Calculated properties

## trigonal SrAg2Te2 [P-3m1, #164]
r²SCAN results
mean atomic volume: 29.5 Å³/atom

## CaCu4Zn2 [I4/mmm]
PBEsol results
lowest optical-branch frequency at the BZ center (negative for an imaginary mode): 97.76 1/cm
phonon contribution to the basal-plane electrical resistivity at 300 K: 10.47 μΩ cm
phonon-induced electrical resistivity in the c direction at 300 K: 11.13 μΩ cm
λ: 0.310
electron MFP at 300 K: 11.60 nm

## orthorhombic ordered Ba0.5Sr0.5Cu2 [Immm, #71]
PBEsol results
remark: without LO-TO splitting
highest phonon wavenumber at q = 0 (without LO–TO splitting): 183 1/cm

## Ni3Rh [Pm-3m]
optPBE-vdW results
magnetic moment: 0.65 μ_B/atom

## tetragonal YScGe [P4/nmm, #129]
r²SCAN results
c-axis resistivity–mean free path product: 27.25 10⁻¹⁶ Ω m²

## hexagonal manganese ditelluride [P63/mmc, #194]
PBEsol+DMFT results
remark: not the ground state
calculated band-gap energy: 0.00 eV

## rhombohedral ordered Cd0.4Hg0.4Zn0.2Te [R3m, #160]
HSEsol results
calculated band-gap energy: 0.69 eV

## orthorhombic TaPt [Pmma, #51]
HSE06 results
mean atomic volume: 16.1 Å³/atom

## trigonal ordered Cd0.5Zn0.5S [P3m1, #156], +2% isotropic strain within the (0001) plane
MACE-MPA-0 (machine-learned potential) results
energy relative to the unstrained structure: 5.832 meV/atom
mean in-plane stress σ_∥ (positive = tensile): 1.961 GPa

## triclinic ZnScGaSeS2Te [P1, #1]
r²SCAN results
mean atomic volume: 26.3 Å³/atom

## orthorhombic ScAg [Cmcm, #63]
optB88-vdW results
enthalpy of formation: -0.26 eV/atom
lab value: ScAg (Pm-3m): formation enthalpy = -52.5 kJ/mol

## tetragonal ordered K0.5Rb1.5PtH2 [P-4m2, #115]
WC results
mean atomic volume: 25.3 Å³/atom

## tetragonal AgAl3As2Te2 [P-4m2, #115], +1.6% isotropic strain within the (100) plane
r²SCAN results
lowest optical-branch frequency at the BZ center (negative for an imaginary mode): 34.48 1/cm

## Zr2S3Te [P3m1]
revTPSS results
density of states within about 0.2 eV of the Fermi energy: 0.242 states/eV per atom

## trigonal CsZnBiF6 [P312, #149], -1% isotropic strain within the (10-10) plane
rev-vdW-DF2 results
calculated band-gap energy: 4.40 eV

## hexagonal LaCu2Ga3 [P6/mmm, #191], -0.8% isotropic strain within the (10-10) plane
HSE06 results
mean atomic volume: 17.5 Å³/atom

## ZrTiGe [I4/mmm]
SevenNet-l3i5 (machine-learned potential) results
incompressibility: 123 GPa

## tetragonal ZrRh2Li [P4/mmm, #123]
HSE06 results
lowest optical-branch frequency at the BZ center (negative for an imaginary mode): 129.3 1/cm

## trigonal ZrPb2S3Se3 [P3m1, #156]
rMS-RPBEl results
remark: doubtful: it includes the strain energy of another functional's geometry
enthalpy of formation: -0.41 eV/atom

## rhombohedral K2H6SiO6 [R-3, #148]
PBEsol results
ε(0): 6.5

## monoclinic Y3AlHf2N4 [Cm, #8]
r²SCAN+D3(BJ) results
density of states within about 0.4 eV of the Fermi energy: 0.405 states/eV per atom
highest Γ-point phonon frequency of the simulation cell: 585.0 1/cm
mixing enthalpy with respect to R-3m Al2HfN2 and R-3m Y2HfN2: 24.07 meV/atom

## trigonal Hg2Zn4S3Se3 [P3m1, #156], +1% axial strain in the [0001] direction
Stillinger-Weber (force field) results
remark: without LO-TO splitting
highest phonon wavenumber at q = 0 (without LO–TO splitting): 444 1/cm

## NaCl-type baria
HSE06 results
calculated band-gap energy: 3.28 eV
lab value: band gap = 3.98 eV (NaCl structure, 2 K, direct, at X)

## TiVC [Pmn21]
PBEsol results
enthalpy of formation: -0.62 eV/atom

## rhombohedral barium metastannate [R-3c, #167]
PBEsol results
remark: doubtful: the cell may not be fully relaxed
average distance from each atom to its closest neighbor: 2.228 Å
avg. distance from Ba to its 3 NNs: 2.897 Å

## rhombohedral Sn2ZrSe6 [R-3, #148], -3.6% biaxial strain in (0001), no Poisson relaxation
r²SCAN+D3(BJ) results
average distance from each atom to its closest neighbor: 2.678 Å
smallest first-neighbour distance of selenium: 2.677 Å
longest Se bond length in the first coordination shell: 2.686 Å

## orthorhombic ordered In0.5Ga0.5P [Cmmm, #65], pressurized to 3 GPa
r²SCAN results
ε(0): 10.9

## trigonal TiTa2Mo6 [P-31m, #162]
HSE12s+SOC results
calculated band-gap energy: 0.00 eV

## cubic Zn6TiO8 [Fm-3m, #225], -1.5% axial strain in the [111] direction
PBEsol results
ε(0): 29.4

## monoclinic AgBSe2 [Cc, #9], pressurized to 4 GPa
r²SCAN results
lowest optical-branch frequency at the BZ center (negative for an imaginary mode): 32.84 1/cm

## monoclinic MgPbSn4Se6 [P2/m, #10], +3.6% shear, axes [001] and [010]
SevenNet-l3i5 (machine-learned potential) results
energy relative to the unstrained structure: 3.374 meV/atom
shear component of the stress tensor: 1.106 GPa

## rhombohedral B4N2PAs [R3m, #160], +0.8% axial strain in the [11-20] direction
SevenNet-l3i5 (machine-learned potential) results
remark: without LO-TO splitting
highest phonon wavenumber at q = 0 (without LO–TO splitting): 1088 1/cm